Calculated properties

[SCAN] Ag3In3Bi2 (Pm): density of states within about 0.2 eV of the Fermi level = 0.368 states/eV per atom
[SevenNet-l3i5+D3(BJ) (machine-learned potential)] nitratine (NaNO3) (R-3c), +0.75% biaxial strain in the (0001) plane: energy relative to the unstrained cell = 0.272 meV/atom, mean in-plane stress, positive in tension = 0.469 GPa
[PBE] nickel (#139): largest spin moment on one atom = 0.150 μB, highest zone-centre vibration of the computed cell = 288.1 cm⁻¹ [expt.: Ni (Fm-3m): ordered moment = 0.6 μB (for Ni, reduced to saturation at 0 K)]
[PET-MAD-S 1.6 (machine-learned potential)] cubic perovskite cesium strontium fluoride: volume = 22 Å³ per atom
[PET-OMat-S (machine-learned potential)] La₃AgSiS₇ (#173), -2.25% strain along [0001], no Poisson relaxation: energy relative to the unstrained cell = 4.018 meV/atom, uniaxial stress, positive in tension = -2.587 GPa
[PET-OMat-S (machine-learned potential)] In₂PSb (#156), P3m1 chemical order, 50% hetero-pairs: energy relative to the P3m1 order with 25% unlike pairs = 1.148 meV/atom
[PBE+D3(BJ)] Pb2ZnI6 (P3m1): volume = 38 Å³ per atom
[r2SCAN+D3(BJ)] SrAu5 (P6/mmm) (remark: doubtful): density of states within about 0.2 eV of the Fermi level = 0.324 states/eV per atom
[Stillinger-Weber (force field)] Zn₇S₄Se₃ (#160), R3m chemical order, 29% hetero-pairs: volume = 21 Å³ per atom
[PET-OMAD-S (machine-learned potential)] Al₂B₃N₄Sb (#8) (remark: without LO-TO splitting): top optical phonon = 1237 cm⁻¹
[PBE] CsCl-type SiRu (#221), at 3 GPa: volume = 13 Å³ per atom
[PBE0@PBE] WSTe (#6), -1% (001) biaxial strain: computed band gap = 1.8 eV
[HSE06] SnSiTe, ultrathin sheet (remark: doubtful: this k-mesh is coarse for a metal): work function = 5.0 eV
[PET-OMat-S (machine-learned potential)] clinocervantite (diantimony tetroxide), -0.8% uniaxial deformation along [001]: energy relative to the unstrained cell = 0.266 meV/atom, uniaxial stress, positive in tension = -0.846 GPa
[PBE+D3(BJ)] cubic cesium lead trifluoride, +1% strain along [111], no Poisson relaxation: computed smallest direct gap = 2.840 eV
[PBE] TiSSe, ultrathin sheet, under an in-plane biaxial strain of -2.4%: density of states within about 0.2 eV of the Fermi level = 0.288 states/eV per atom, energy relative to the unstrained cell = 10.55 meV/atom, mean in-plane stress, positive in tension = -2.002 N/m
[LDA] VW2MoS8 (P-6m2) (remark: doubtful: it includes the strain energy of another functional's geometry): energy of formation = -1.1 eV per atom
[PET-MAD-S 1.6 (machine-learned potential)] Li₂RuAl (#216): longitudinal speed of sound in a polycrystal = 5.597 km/s, transverse speed of sound in a polycrystal = 2.946 km/s, elastic Debye temperature = 413.8 K
[PBE] Na₂LiAs₃S₆ (#10): mean distance from the As site to its 6 nearest neighbours = 2.652 Å
[PBEsol] PdNi₃Ge₂Si₂ (#6), -1% (001) biaxial strain: longest distance from Si to its first shell of neighbours = 2.704 Å, strain normal to the (001) plane = 1.011 %
[HSE06@PBE] rubidium bromide (#221), shear strain of +4.5% between the [001] and [110] directions: computed smallest direct gap = 5.816 eV [expt.: unstrained RbBr (Fm-3m): band gap = 7.7 eV (single crystal)]
[PBEsol] W₂PtNi (#47), +1.5% (001) biaxial strain (remark: doubtful): energy relative to the unstrained cell = 12.10 meV/atom
[GW (G0W0@PBE)] Ge5Si3 (P3m1): computed band gap = 0.8 eV
[LDA] W₂Hf₃C₅ (#119): volume = 14 Å³ per atom